DFT (LDA) gives Heusler HfRu2Sn in Fm-3m a V/N of 15.8 Å³/atom. DFT-PBEsol predicts that rhombohedral In3Al2P3As2 in R3m (at 6 GPa) has a lowest q = 0 optical phonon frequency ν_opt (minus sign if imaginary) of 29.39 cm-1. HSE06+BSE predicts that monoclinic Ba2HgO2Br2 in C2/m (+2.4% uniaxial strain along [001]) has an E_b (lowest direct exciton) of 1.351 eV, an excitation energy of the lowest-lying bright excitonic state of 4.529 eV and a refractive index at λ = 589 nm from the Bethe–Salpeter equation of 2.079. MACE-MPA-0 (machine-learned potential) predicts that orthorhombic Ir2RhAl3 in Cmmm (+1% biaxial strain in the (001) plane) has an elastic strain energy of 2.864 meV atom⁻¹ and a mean in-plane stress (negative in compression) of 3.368 GPa. HISS predicts that orthorhombic Cu2ZnSnS2Te2 in Fmm2 (at 4 GPa) has a V/N of 22.7 Å³/atom. DFT-PBEsol gives rhombohedral InAl7As5P3 in R3m (remark: without LO-TO splitting) an ω_max(Γ) of 446 cm-1. DFT-PBEsol gives VRu3 in P63/mmc a DOS within ~0.2 eV of E_F of 1.355 states/eV per atom. DFT-PBEsol predicts that Sr2Pb in Fm-3m has a lowest q = 0 optical phonon frequency ν_opt (minus sign if imaginary) of 87.76 cm-1, a direction-averaged lattice contribution to the thermal conductivity at 300 K of 2.388 W/mK and an average lattice thermal conductivity of the isotopically pure crystal at 300 K of 2.393 W/mK. DFT-PBEsol gives tetragonal Ba2ZrSnO6 in I4/m (remark: doubtful) a κ_ph ∥ c at 300 K of 5.342 W/mK. When LaOBr (P4/nmm) at ambient pressure is measured, the volume is 21.31 Å³/atom (diffraction). DFT-HSE06 predicts that LaOBr in P4/nmm (at 1.5 GPa) has a V/N of 21.1 Å³/atom. PET-MAD-S 1.6 (machine-learned potential) predicts that hexagonal Ti4InMgC2 in P-6m2 has a shear modulus (VRH average) of 77.40 GPa, an aggregate Young's modulus Y (VRH) of 187.8 GPa, a c11 of 237.3 GPa, a c12 of 51.52 GPa, a c13 of 50.46 GPa and a c33 of 203.7 GPa. DFT-r2SCAN predicts that Sr2Ru4Si2AsP in Amm2 has a ρ_calc of 6.697 g/cm³, an average nearest-neighbor distance of 2.523 angstrom, an a-axis lattice constant of 5.913 angstrom, a cell parameter along the b axis of 5.911 angstrom, a c-axis length of 10.52 angstrom and a mean nearest-neighbour (NN) distance of phosphorus for a coordination number of 4 of 2.308 angstrom.